Computed values

AlTeY4 [Pnma]
functional: DFT (r2SCAN)
volume per atom: 29.2 Å3/atom

CLu2Os2Si2 [C2/m]
functional: DFT (r2SCAN)
volume per atom: 16.1 Å3/atom

Y2RhAuIn4 [Amm2]
functional: DFT (r2SCAN)
volume per atom: 22.2 Å3/atom

Ga2Pt9Ti [P4/mmm]
functional: DFT (r2SCAN)
volume per atom: 15.0 Å3/atom

La3MnWO6S3 [P63/m]
functional: DFT (r2SCAN)
volume per atom: 15.4 Å3/atom

LiO3P [P21/c]
functional: DFT (r2SCAN)
volume per atom: 11.9 Å3/atom
observed: volume = 11.91 Å³/atom (diffraction)

SeSiY2 [R-3m]
functional: DFT (r2SCAN)
volume per atom: 24.9 Å3/atom

SrLa4Te5 [I4/mmm]
functional: r2SCAN+rVV10
volume per atom: 34.2 Å3/atom

Au4Sn3Sr2Zn [P-4m2]
functional: DFT (r2SCAN)
volume per atom: 24.1 Å3/atom

Ac2Cu2O5 [C2/m]
functional: DFT (r2SCAN)
volume per atom: 15.3 Å3/atom

MnRb2Se6Zr2 [C2/m]
functional: r2SCAN+rVV10
volume per atom: 28.8 Å3/atom

Bi2IrO8Pd [P2/m]
functional: DFT (r2SCAN)
volume per atom: 13.1 Å3/atom

Sc2MoMn3 [C2/m]
functional: DFT (r2SCAN)
volume per atom: 16.9 Å3/atom

Cs8Au3Cl4 [C2/m]
functional: r2SCAN+rVV10
volume per atom: 46.5 Å3/atom

Br2Cl2Ru [Cmmm]
functional: r2SCAN+rVV10
volume per atom: 25.0 Å3/atom

CaGa2Ir2 [I4/mmm]
functional: DFT (r2SCAN)
volume per atom: 18.1 Å3/atom

ScZrFe [C2/m]
functional: DFT (r2SCAN)
volume per atom: 19.8 Å3/atom

Ga2GeLaPd [Imm2]
functional: DFT (r2SCAN)
volume per atom: 19.6 Å3/atom

Ag5GaPd6 [Immm]
functional: DFT (r2SCAN)
volume per atom: 15.8 Å3/atom

CaSc2Ga3 [P4/mmm]
functional: DFT (r2SCAN)
volume per atom: 20.3 Å3/atom

C10H4Cl4N2O2 [C2/c]
functional: r2SCAN+rVV10
volume per atom: 13.1 Å3/atom
observed: volume = 13.57 Å³/atom (173 K, diffraction)

B2F8Hg3 [R-3m]
functional: r2SCAN+rVV10
volume per atom: 15.2 Å3/atom

GdPS4 [I41/acd]
functional: DFT (r2SCAN)
volume per atom: 23.3 Å3/atom
observed: volume = 22.82 Å³/atom (diffraction)

Bi4O11V2 [P1]
functional: DFT (r2SCAN)
volume per atom: 14.0 Å3/atom

In3La12Sn [P4/mmm]
functional: DFT (r2SCAN)
volume per atom: 32.6 Å3/atom

Ag2MgSr5 [I4/mcm]
functional: DFT (r2SCAN)
volume per atom: 38.4 Å3/atom

As4Ca3 [Fdd2]
functional: r2SCAN+rVV10
volume per atom: 24.4 Å3/atom

AgSe3 [I4/mmm]
functional: DFT (r2SCAN)
volume per atom: 21.2 Å3/atom

HSbSr2 [P4/nmm]
functional: r2SCAN+rVV10
volume per atom: 26.8 Å3/atom

La5Al2Sn [I4/mcm]
functional: DFT (r2SCAN)
volume per atom: 32.0 Å3/atom

LaMgPt [P-62m]
functional: DFT (r2SCAN)
volume per atom: 23.5 Å3/atom

CrMgO5P [C2/c]
functional: r2SCAN+U
volume per atom: 11.2 Å3/atom